Calculated properties

When Na4H8InBO8Cl2 [P-4m2] is calculated with hybrid DFT (HSE06), the density is 2.467 g/cm³, the mean distance to the nearest neighbour is 1.379 Å, the lattice constant a is 7.549 Å, the lattice constant c is 5.015 Å, the mean distance from B to its 4 nearest neighbours is 1.480 Å and the mean distance from In to its 4 nearest neighbours is 2.049 Å. When Sr substituting for Ca in RbCaH3 [Pm-3m] (1 in 8) is calculated with DFT-PBEsol, the substitution energy is 0.4 eV. We ran hybrid DFT (HSE06) on the RuAl2(001) surface [I4/mmm, tetragonal] (thickness t = 16.8 Å) and found that its calculated band gap is 0.0 eV. In the lab, bulk RuAl2 (Fddd) shows a band gap of 0.3 eV (polycrystal, 95% dense, Arrhenius fit of resistivity above 500 K). We ran DFT-PBEsol on the Ag7In3(100) surface [C2/m, monoclinic] (thickness t = 21.9 Å) and found that its density of states within about 0.2 eV of the Fermi level is 0.299 states/eV per atom.